Simulation summary

| Crystal | Symmetry | Case | Functional | Remark | Result | experimental value |
|---|---|---|---|---|---|---|
| IrMn3Ag2 | Pm | -2% biaxial strain in the (001) plane | PBEsol+DMFT | - | largest lasting magnetic moment of any d shell in the paramagnetic regime 3.676 μ_B; largest instantaneous d-shell moment m_inst 3.807 μ_B | - |
| In₂Ga₅As₅Sb₂ | R3m, rhombohedral | - | r2SCAN meta-GGA | - | volume per atom 26.1 Å³ per atom | - |
| PtCuGaAl | F-43m, cubic | - | DFT (PBEsol) | - | volume per atom 13.8 Å³ per atom | - |
| MgLa₂PbO₆ | R-3, rhombohedral | - | MACE-MPA-0 (machine-learned potential) | without LO-TO splitting | highest Γ-point phonon frequency 588 cm-1 | - |
| YAu₂GaAl | P4/nmm, tetragonal | - | OFR2 | - | average DOS within approximately ±0.2 eV of the Fermi level 0.466 states/eV per atom | - |
| CsCl-type IrAl | - | biaxially strained by +0.75% in the (111) plane | GW (G₀W₀@PBE) | - | theoretical bandgap energy 0.00 eV | - |
| Ga₄Si₃GeO₁₄ | R-3m, rhombohedral | - | DFT (PBEsol) | - | volume per atom 9.0 Å³ per atom | - |
| Nb₄Au₃ | P6/mmm, hexagonal | - | PET-OMat-S (machine-learned potential) | - | stiffness matrix element C44 48.15 GPa; polycrystalline Poisson's ratio ν (Hill average) 0.362; longitudinal sound velocity vl (polycrystalline) 4.403 km s⁻¹; polycrystalline transverse sound velocity 2.046 km s⁻¹; elastic Debye temperature θD 260.8 K | - |
| Sr₂CoTaO₆ | Fm-3m, cubic | - | DFT (PBEsol) | - | volume per atom 11.6 Å³ per atom | - |
| Ta₃CoBi | P2₁/m, monoclinic | - | PET-OMat-S (machine-learned potential) | without LO-TO splitting | highest Γ-point phonon frequency 336 cm-1 | - |
| Xe | P6₃/mmc, hexagonal | - | r²SCAN+D3(BJ) | - | structural energy difference ΔE relative to the fcc phase -0.01 meV/atom | - |
| In₄CO₄ | Cmc2₁, orthorhombic | - | SevenNet-l3i5 (machine-learned potential) | - | Hill shear modulus 25.70 GPa; Hill-averaged Young's modulus 68.45 GPa; polycrystalline Poisson's ratio ν (Hill average) 0.332; longitudinal sound velocity vl (polycrystalline) 4.449 km s⁻¹; polycrystalline transverse sound velocity 2.232 km s⁻¹; elastic Debye temperature θD 278.6 K | - |
| YCoIn₅ | P4/mmm, tetragonal | - | TM | - | average DOS within approximately ±0.2 eV of the Fermi level 0.355 states/eV per atom | - |
| CdZnSnO₄ | Pmma, orthorhombic | - | HSE06@PBE | - | theoretical Eg^dir 2.112 eV | - |
| La3Co2NiSn3 | P-62m | - | DFT-LDA | - | volume per atom 20.4 Å³ per atom | - |
| Sc₆Zr₃SO₂ | C2/m, monoclinic | sheared by +4.5% between the [001] and [010] axes | r2SCAN meta-GGA | - | average DOS within approximately ±0.4 eV of the Fermi level 0.860 states/eV per atom; elastic strain energy 5.601 meV/atom; σ_shear 2.085 GPa | - |
| Na₃SbCo₂O₆ | C2/m, monoclinic | parallel spins | AM05 | - | largest local spin magnetic moment μ_spin 2.495 μ_B | Na3SbCo2O6 (C2/m): ordered moment = 1.79 μB (for Co, 1.5 K, neutron powder diffraction) |
| Li2Ba2BiSb | Imma | - | HSE06 hybrid DFT | - | theoretical bandgap energy 0.71 eV | - |
| Rh2CoRuAl4 | R-3m | - | DFT (PBEsol) | - | bulk modulus B0 210 GPa | - |
| ZrVNi₂Si₄ | P4mm, tetragonal | - | DFT-LDA | - | total magnetic moment per atom 0.00 μB per atom | - |
| CaZnAsI | R-3m, rhombohedral | sheared by +3.6% between the [1-100] and [0001] axes | HSE06+D3(BJ) | - | theoretical bandgap energy 1.54 eV | - |
| YPb₂ | I4₁/amd, tetragonal | - | r2SCAN meta-GGA | - | volume per atom 31.2 Å³ per atom | YPb2 (Cmcm): volume = 27.77 Å³/atom (diffraction) |
| RbLiAg2Se2 | C2/m | - | PET-OMat-S (machine-learned potential) | - | min. optical phonon freq. at Γ (imag. as negative) 37.10 cm-1 | - |
| ScAl₅B₂N₈ | P3m1, trigonal | - | PET-OMat-S (machine-learned potential) | - | volume per atom 10.0 Å³ per atom | - |